TaZn2N3 (Cmc2_1) was studied in DFT-r2SCAN, where its ⟨ε_∞⟩ equals 6.354 and its isotropically averaged refractive index n(λ → ∞) equals 2.521.

Within SOGGA, Sn2F3I (Cmcm) is found to have a ⟨ε_∞⟩ of 5.045 and an isotropically averaged refractive index n(λ → ∞) of 2.246.

Within SOGGA, ScYO4 (Cm) (-1% biaxial strain in the (010) plane) is found to have a ⟨ε_∞⟩ of 4.629 and an isotropically averaged refractive index n(λ → ∞) of 2.152.

ZnSiSe3 (R-3) was studied in r²SCAN+D3(BJ)-ATM, where its ⟨ε_∞⟩ equals 8.106 and its isotropically averaged refractive index n(λ → ∞) equals 2.847.

Bi2Te3 (R-3c) was studied in DFT-PBEsol (remark: doubtful), where its ⟨ε_∞⟩ equals 26.55 and its isotropically averaged refractive index n(λ → ∞) equals 5.153. In the lab, Bi2Te3 (R-3m) shows an electronic permittivity of 50 (single crystal, along c, infrared optics) and a refractive index of 9.2.

orthorhombic barium indate (-1.2% uniaxial strain along [100]) was studied in DFT-PBEsol (remark: doubtful), where its ⟨ε_∞⟩ equals 4.661 and its isotropically averaged refractive index n(λ → ∞) equals 2.159.

PbSnHf2O8 (C2) was studied in DFT-r2SCAN, where its ⟨ε_∞⟩ equals 5.166 and its isotropically averaged refractive index n(λ → ∞) equals 2.273.

Within r²SCAN+D3(BJ)-ATM, Fr3OI (P6_3/mmc) is found to have a ⟨ε_∞⟩ of 3.501 and an isotropically averaged refractive index n(λ → ∞) of 1.871.

Sn2BiNaO6 (Imm2) was studied in DFT (LDA), where its ⟨ε_∞⟩ equals 5.188 and its isotropically averaged refractive index n(λ → ∞) equals 2.278.

Within DFT-PBEsol, TaCs2OBr3Cl2 (Fmm2) is found to have a ⟨ε_∞⟩ of 3.214 and an isotropically averaged refractive index n(λ → ∞) of 1.793.

Within DFT-r2SCAN, PbAgBr3 (P1) is found to have a ⟨ε_∞⟩ of 4.065 and an isotropically averaged refractive index n(λ → ∞) of 2.016.

BiLaLi2Se2S2 (P2/m) was studied in DFT-r2SCAN, where its ⟨ε_∞⟩ equals 7.202 and its isotropically averaged refractive index n(λ → ∞) equals 2.684.

CaZrSi2O7 (C2) was studied in r²SCAN+D3(BJ)-ATM, where its ⟨ε_∞⟩ equals 3.171 and its isotropically averaged refractive index n(λ → ∞) equals 1.781. Measurements on it find a refractive index of 1.736 (gittinsite, at 589 nm).

Within DFT-PBEsol, K2Na2GeO4 (C2/m) (on the lattice of K2Na2SnO4) (remark: doubtful) is found to have a ⟨ε_∞⟩ of 3.955 and an isotropically averaged refractive index n(λ → ∞) of 1.989.

Within DFT-PBEsol, ZnHgMgSe3 (Cm) (remark: doubtful) is found to have a ⟨ε_∞⟩ of 7.775, an orientation-averaged phonon thermal conductivity at 300 K of 2.117 W m⁻¹ K⁻¹, a mean phonon thermal conductivity κ_ph at 300 K, excluding phonon-isotope scattering of 2.139 W m⁻¹ K⁻¹ and an isotropically averaged refractive index n(λ → ∞) of 2.788.

ordered SnSe0.5S1.5 (R-3m) (+2.4% biaxial strain in the (0001) plane, other dimensions held) was studied in DFT-PBEsol (remark: doubtful), where its ⟨ε_∞⟩ equals 7.873 and its isotropically averaged refractive index n(λ → ∞) equals 2.806.

Within DFT-PBEsol, HgCd2MgS4 (Pm) (+2.4% uniaxial strain along [001]) (remark: doubtful) is found to have a ⟨ε_∞⟩ of 6.273 and an isotropically averaged refractive index n(λ → ∞) of 2.505.

Within r²SCAN+D4, RbLi2PS4 (I-42m) is found to have a ⟨ε_∞⟩ of 3.817, an isotropically averaged refractive index n(λ → ∞) of 1.954 and a birefringence Δn (n_e − n_o) of 0.010.

Al2Sc2YN5 (Cm) was studied in DFT-r2SCAN, where its ⟨ε_∞⟩ equals 7.594 and its isotropically averaged refractive index n(λ → ∞) equals 2.756.

Al2GaInSb4 (Cm) was studied in r²SCAN+D3(BJ) (remark: doubtful), where its ⟨ε_∞⟩ equals 12.43 and its isotropically averaged refractive index n(λ → ∞) equals 3.525.

AlZnMgCuTe4 (I-4) was studied in DFT-r2SCAN, where its ⟨ε_∞⟩ equals 7.290 and its isotropically averaged refractive index n(λ → ∞) equals 2.700.

Mg6NPAs2 (Fm-3m) was studied in DFT-PBEsol (remark: doubtful), where its ⟨ε_∞⟩ equals 13.51 and its isotropically averaged refractive index n(λ → ∞) equals 3.675.

Within DFT-PBEsol, CsPbSb (P63mc) (remark: doubtful) is found to have a ⟨ε_∞⟩ of 13.23, a κ_L,c(300 K) of 0.849 W m⁻¹ K⁻¹ and an isotropically averaged refractive index n(λ → ∞) of 3.637.

Within DFT-PBEsol, SrZrP2O8 (C2/m) is found to have a ⟨ε_∞⟩ of 3.111 and an isotropically averaged refractive index n(λ → ∞) of 1.764.

Within DFT-r2SCAN, Cs2NaAlH6 (Fm-3m) is found to have a ⟨ε_∞⟩ of 3.419, an isotropically averaged refractive index n(λ → ∞) of 1.849 and a birefringence Δn (n_e − n_o) of 0.000.

CdBeO2 (I-42d) (at 12 GPa) was studied in DFT (LDA), where its ⟨ε_∞⟩ equals 4.658, its isotropically averaged refractive index n(λ → ∞) equals 2.158 and its birefringence Δn (n_e − n_o) equals 0.002.

Within r²SCAN+D3(BJ)-ATM, GaRbCl3 (C2/m) is found to have a ⟨ε_∞⟩ of 2.523 and an isotropically averaged refractive index n(λ → ∞) of 1.588.

Within DFT-PBEsol, Be4Li2NaKSb3P (Cm) (remark: doubtful) is found to have a ⟨ε_∞⟩ of 9.898 and an isotropically averaged refractive index n(λ → ∞) of 3.146.

Sn2TiBa3O9 (P-3m1) was studied in DFT-r2SCAN, where its ⟨ε_∞⟩ equals 4.676, its isotropically averaged refractive index n(λ → ∞) equals 2.163 and its birefringence Δn (n_e − n_o) equals -0.009.

Within DFT-r2SCAN, Ca3PbGa4O10 (P1) is found to have a ⟨ε_∞⟩ of 4.057 and an isotropically averaged refractive index n(λ → ∞) of 2.014.

Bi3SbSi2O10 (P1) was studied in DFT-PBEsol, where its ⟨ε_∞⟩ equals 4.974 and its isotropically averaged refractive index n(λ → ∞) equals 2.230.

InCd2LiSe4 (I-42m) was studied in DFT-PBEsol (remark: doubtful), where its ⟨ε_∞⟩ equals 6.785 and its isotropically averaged refractive index n(λ → ∞) equals 2.605.